First-principles data

Compound & Symmetry & System & Method & Remark & Result & experiment \\
\hline
Fe3Ni5 intermetallic & R-3m, no. 166 & pressurized to 2.5 GPa & DFT (PBEsol) & - & density of states within about 0.2 eV of the Fermi energy 0.890 states/eV per atom; spin polarization near the Fermi level -44.80 %; largest on-site spin moment 2.454 μ_B & - \\
FeAuBi4 intermetallic & P2/m, no. 10 & using the FeAuSb4 cell parameters & DFT (PBEsol) & - & density of states within about 0.2 eV of the Fermi energy 0.495 states/eV per atom & - \\
MoB & I41/amd & -1.5% uniaxial strain along [001] & r2SCAN meta-GGA & - & density of states within about 0.2 eV of the Fermi energy 0.311 states/eV per atom; energy difference ΔE with respect to the unstrained lattice 3.761 meV per atom; uniaxial stress σ (positive in tension) -7.518 GPa & - \\
uranium gold silicide UAu2Si2 & P4/nmm, no. 129 & - & HISS & not the ground state & density of states within about 0.2 eV of the Fermi energy 0.309 states/eV per atom; spin polarization near the Fermi level 26.87 %; largest on-site spin moment 2.131 μ_B & UAu2Si2 (I4/mmm): ordered moment 0.9 μB (for U, give or take 0.1, in an up-up-down pattern of equal moments, at 2 K, by neutron diffraction and magnetisation, on a single crystal) \\
RuPd3Ge2Si2 & P4mm, no. 99 & - & MGGAC & - & density of states within about 0.2 eV of the Fermi energy 0.177 states/eV per atom; spin polarization near the Fermi level 12.11 %; largest on-site spin moment 0.649 μ_B & - \\
Pd2Co3Ni2 intermetallic & R3m, no. 160 & -2% (11-20) biaxial strain & r2SCAN meta-GGA & - & density of states within about 0.2 eV of the Fermi energy 1.032 states/eV per atom; spin polarization near the Fermi level -73.80 %; largest on-site spin moment 2.039 μ_B & - \\
BaEu4Y4 intermetallic & I4/mmm, no. 139 & - & r2SCAN meta-GGA & - & density of states within about 0.2 eV of the Fermi energy 1.265 states/eV per atom; spin polarization near the Fermi level 53.85 %; GH 11.71 GPa; modulus of elasticity (Hill average) 29.77 GPa; single-crystal elastic constant C11 41.15 GPa; single-crystal elastic constant C12 2.32 GPa & - \\
MoPt2 intermetallic & Immm, no. 71 & +2% (010) biaxial strain & HSE06 hybrid DFT & - & density of states within about 0.2 eV of the Fermi energy 0.483 states/eV per atom; ⟨vF⟩ 6.219 10⁵ m/s; energy difference ΔE with respect to the unstrained lattice 14.51 meV per atom; mean in-plane stress σ∥ (positive = tensile) 7.539 GPa & - \\
lead tin zinc sulfide PbSn2ZnS4 & P2/m, no. 10 & - & HSE06 hybrid DFT & - & density of states within about 0.2 eV of the Fermi energy 0.031 states/eV per atom & - \\
magnesium cadmium hydride Mg2CdH6 & Fm-3m, no. 225 & - & LDA (VWN) & - & density of states within about 0.2 eV of the Fermi energy 0.116 states/eV per atom & - \\
Sc4Ru2NiGa intermetallic & R-3m, no. 166 & - & vdW-DF3-opt2 & - & density of states within about 0.2 eV of the Fermi energy 0.529 states/eV per atom & - \\
manganese palladium phosphide MnPdP & P4/nmm, no. 129 & - & DFT (PBEsol) & - & density of states within about 0.2 eV of the Fermi energy 0.716 states/eV per atom; spin polarization near the Fermi level -59.11 %; largest on-site spin moment 2.274 μ_B; magneto-crystalline anisotropy energy per atom (positive values indicate an easy axis) -0.097 meV per atom; uniaxial magnetocrystalline anisotropy constant Ku (positive for easy axis) -1.171 MJ/m³; orbital magnetic moment μL of the most magnetic species 0.008 μ_B & - \\
Hf4NbC4 & I4/m & -3% biaxial strain in the (001) plane, other dimensions held & DFT-LDA & - & density of states within about 0.2 eV of the Fermi energy 0.447 states/eV per atom & - \\
Fe7Co intermetallic & Pmmm, no. 47 & - & r2SCAN meta-GGA & - & density of states within about 0.2 eV of the Fermi energy 0.581 states/eV per atom; spin polarization near the Fermi level -56.57 %; GH 77.35 GPa; modulus of elasticity (Hill average) 203.1 GPa; largest on-site spin moment 2.898 μ_B; ν_VRH 0.313 & - \\
Ba2Cu2AsSbF2 & P4mm, no. 99 & +1.2% (001) biaxial strain & DFT (PBEsol) & - & density of states within about 0.2 eV of the Fermi energy 0.342 states/eV per atom; mean in-plane stress σ∥ (positive = tensile) 0.918 GPa & - \\
MgPtNiIn & F-43m & at 2 GPa & HSE06 hybrid DFT & - & density of states within about 0.2 eV of the Fermi energy 0.360 states/eV per atom; ⟨vF⟩ 9.556 10⁵ m/s & - \\
TaHf2C2 & R-3m & - & r2SCAN meta-GGA & - & density of states within about 0.2 eV of the Fermi energy 0.660 states/eV per atom & - \\
V2MoSn intermetallic & Ama2, no. 40 & +0.75% (010) biaxial strain & r2SCAN meta-GGA & doubtful: the average over energy may be far from the value at the Fermi level itself, and can even change the other way & density of states within about 0.2 eV of the Fermi energy 0.519 states/eV per atom & - \\
silver telluride Ag2Te3 & R-3m, no. 166 & - & HSE06+D3(BJ) & - & density of states within about 0.2 eV of the Fermi energy 0.424 states/eV per atom & - \\
MoPd & Pm-3m & - & WC & - & density of states within about 0.2 eV of the Fermi energy 1.725 states/eV per atom; ⟨vF⟩ 3.379 10⁵ m/s & - \\
B2 TiRu & Pm-3m & - & mBEEF & - & density of states within about 0.2 eV of the Fermi energy 0.227 states/eV per atom; ⟨vF⟩ 6.927 10⁵ m/s & - \\
Nb2Pd3Ag intermetallic & P4mm, no. 99 & - & LAK & - & density of states within about 0.2 eV of the Fermi energy 0.614 states/eV per atom & - \\
Ti2Rh intermetallic & I4/mmm, no. 139 & pressurized to 5 GPa & HSE06 hybrid DFT & - & density of states within about 0.2 eV of the Fermi energy 0.309 states/eV per atom; ⟨vF⟩ 5.799 10⁵ m/s & - \\
NiAg2CuIn2 intermetallic & P3m1, no. 156 & - & DFT (PBEsol) & - & density of states within about 0.2 eV of the Fermi energy 0.323 states/eV per atom & - \\